Al₃CuScTi (#156), 1/1 superlattice by DFT-PBEsol → formation energy -0.4 eV/atom
Al₂CoTi₂ (#107) by DFT-PBEsol → density of states within about 0.4 eV of the Fermi energy 0.807 states/eV per atom
CoFeHf₂Ni₂Zr₂ (#38), 1/1 superlattice by DFT-PBEsol → density of states within about 0.4 eV of the Fermi energy 0.857 states/eV per atom
A15 Nb3Al (Pm-3n) by OFR2 → density of states within about 0.4 eV of the Fermi energy 1.268 states/eV per atom
NbTaTe₄ (#156), 2/2 superlattice by r²SCAN+D3(BJ) → formation energy -0.5 eV/atom
Ni3Pd3Sn2 (Pmm2), 1 + 1 superlattice by MACE-MPA-0 (machine-learned potential) → G_VRH 44.83 GPa, Young's modulus (Voigt–Reuss–Hill average) 122.0 GPa, highest zone-center phonon frequency of the computed cell 208.7 cm⁻¹, Poisson's ratio (Voigt–Reuss–Hill average) 0.360, v_L (polycrystal) 4.474 km s⁻¹, aggregate shear-wave velocity V_S 2.090 km s⁻¹
CuMgP₂Y (#156) by DFT-HSE06 → calculated E_gap 0.8 eV
CNRb (#160) by DFT-PBEsol → formation energy -0.2 eV/atom; vs observed: CNRb (Fm-3m): formation enthalpy -117 kJ/mol (298.15 K)
Ta2Mo3W3 (Pmmn), 2 + 2 superlattice by EAM (force field) → B_0 266 GPa
Cr₃Ge (#194) by SCAN (remark: doubtful: it includes the strain energy of another functional's geometry) → formation energy 0.0 eV/atom
Ti4WRu3 (P4/mmm) by PET-MAD-S 1.6 (machine-learned potential) → elastic modulus C44 66.33 GPa, Poisson's ratio (Voigt–Reuss–Hill average) 0.286, v_L (polycrystal) 5.462 km s⁻¹, aggregate shear-wave velocity V_S 2.993 km s⁻¹, Debye temperature Θ_D from the average sound velocity 403.8 K
AgAuHfHgLi₂ (#6), 1/1 superlattice by HISS → atomic volume 18 Å^3/atom
Ba₂BrCINP (#8), 1/1 superlattice by MS2 → atomic volume 33 Å^3/atom
Li2Au2Ni (P4/mmm), 1 + 1 superlattice by SevenNet-l3i5 (machine-learned potential) → B_0 68 GPa
CuSnU (#194) by DFT-PBEsol → magnetization M 0.8 μB per atom
NbMoN2 (P63/mmc) by RPA@r²SCAN → formation energy -0.8 eV/atom
BaHInSn (#156) by DFT-PBEsol → orientationally averaged effective hole mass (harmonic average) 0.088 mₑ
InScSeTe (#7), 2/2 superlattice by SG4 → atomic volume 26 Å^3/atom
Rh₆SbTa (#123), 2/2 superlattice by OFR2 → density of states within about 0.4 eV of the Fermi energy 0.659 states/eV per atom
Pd₅Pt₅Ru₂ (#51), 2/2 superlattice by DFT-r2SCAN → formation energy 0.1 eV/atom
LiNaNb2Se6 (Amm2) by DFT-r2SCAN → calculated E_gap 1.0 eV
Co₂FeNiZr₈ (#90), 2/2 superlattice by EAM (force field) (remark: doubtful: it relaxed to a cell whose proportions differ from the given one's by over 8%) → B_0 128 GPa
As₂BaCaCd₂MgSb₂Sr (#8), 1/1 superlattice by DFT-HSE06 → average nearest-neighbor distance around Ba (CN = 11) 3.670 angstrom, average nearest-neighbor distance around Sr (CN = 11) 3.615 angstrom
CoFeMn (#67), 2/2 superlattice by SCAN → density of states within about 0.4 eV of the Fermi energy 0.669 states/eV per atom, near-E_F spin polarization -4.79 %, highest spin magnetic moment among all atomic sites 2.886 Bohr magnetons
AlCoGe (#129) by DFT-PBEsol → calculated E_gap 0.0 eV
TiZnGa (P63/mmc) by SOGGA → density of states within about 0.4 eV of the Fermi energy 0.459 states/eV per atom
manganese diboride (#191) by DFT (LDA) (remark: not the ground state) → atomic volume 7 Å^3/atom; vs observed: volume 7.93 Å³/atom (diffraction)
Ba₄PdPtSr₆ (#59), 2/2 superlattice by MACE-MPA-0 (machine-learned potential) → atomic volume 50 Å^3/atom
B₂Co₃Sc (#191) by mBEEF (remark: doubtful: it includes the strain energy of another functional's geometry) → formation energy -0.5 eV/atom
HfSSe, sheet, parallel-stacked bilayer, Se on top of S by DFT (LDA) → calculated minimum direct band gap 1.343 eV
Hf2Nb2C2SeS (P3m1), 2 + 2 superlattice by DFT-PBEsol → formation energy -1.1 eV/atom
CrTi₅ (#189) by DFT-r2SCAN → formation energy 0.1 eV/atom